calcium titanate (Amm2) / SevenNet-0 (machine-learned potential) / volume: 12.0 Å3/atom [observed: CaTiO3 (Pnma): volume 11.18 Å³/atom (diffraction)]
rutile magnesium fluoride (P42/mnm), P = 10 GPa / MACE-MPA-0 (machine-learned potential) / volume: 10.4 Å3/atom [observed: MgF2 (P42/mnm) at ambient pressure: volume 10.88 Å³/atom (diffraction)]
ordered Hf0.75Zr0.25S2 (C2/m), uniaxial strain ∥ [001]: +2% / PBE+D3(BJ) / volume: 21.9 Å3/atom
rutile ruthenium dioxide, +2.4% isotropic strain within the (001) plane / r²SCAN / volume: 10.7 Å3/atom [observed: unstrained RuO2 (P42/mnm): volume 10.45 Å³/atom (diffraction)]
HgBe3S2Se2 (Pmm2), -1% isotropic strain within the (010) plane / GGA-PBEsol / volume: 17.8 Å3/atom
Na2CrP2O8 (Pba2) / PBE+U / volume: 13.7 Å3/atom
BaSn3 (Pm-3m) / r²SCAN / volume: 30.7 Å3/atom [observed: BaSn3 (P63/mmc): volume 30.93 Å³/atom (120 K, diffraction)]
InAlBN3 (P3m1) / GGA-PBEsol / volume: 10.5 Å3/atom